Simulation summary

DFT (r2SCAN) run on wurtzite-derived CdGeN₂ finished: electronic permittivity by r2SCAN = 6.13
DFT (r2SCAN) run on LiCu₃Re₆Te₃S₈ (space group R-3c, #167) finished: electronic permittivity by r2SCAN = 9.18
DFT (r2SCAN) run on Sc₂TiO₅ (space group Cmc2₁, #36) finished: electronic permittivity by r2SCAN = 4.39
DFT (r2SCAN) run on CuCdBS₃ (space group Cc, #9) finished: electronic permittivity by r2SCAN = 6.79
DFT (r2SCAN) run on 3R-MoS₂ (space group R3m, #160) finished: electronic permittivity by r2SCAN = 11.78; vs measured: MoS2 (P63/mmc): electronic permittivity = 6.2 (single crystal, along c, oscillator fit to polarized infrared reflectance)
DFT (r2SCAN) run on Hf(TeO₃)₂ (space group P2₁/c, #14) finished: electronic permittivity by r2SCAN = 3.55
DFT (r2SCAN) run on V2MoO8 (space group Cmm2) finished: electronic permittivity by r2SCAN = 5.85
DFT (r2SCAN) run on Rb₄SnO₄ (space group P2₁2₁2₁, #19) finished: electronic permittivity by r2SCAN = 2.79
DFT (r2SCAN) run on LiVO₃ (space group R3c, #161) finished: electronic permittivity by r2SCAN = 5.44
DFT (r2SCAN) run on LaSn6Ru3IrTe6 (space group R3) finished: electronic permittivity by r2SCAN = 29.69
DFT (r2SCAN) run on Ca₂NiPdO₆ (space group C2/m, #12) finished: electronic permittivity by r2SCAN = 9.52
DFT (r2SCAN) run on MgNiF₆ (space group R-3, #148) finished: electronic permittivity by r2SCAN = 2.98
DFT (r2SCAN) run on KVWO₆ (space group P2₁2₁2₁, #19) finished: electronic permittivity by r2SCAN = 4.66
DFT (r2SCAN) run on Y₂O₃ (space group R-3c, #167) finished: electronic permittivity by r2SCAN = 3.86; vs measured: Y2O3 (Ia-3): electronic permittivity = 3.7 (square of refractive index)
DFT (r2SCAN) run on MgAlAsSe (space group R3m, #160) finished: electronic permittivity by r2SCAN = 6.17
DFT (r2SCAN) run on ZrFePo (space group F-43m, #216) finished: electronic permittivity by r2SCAN = 20.46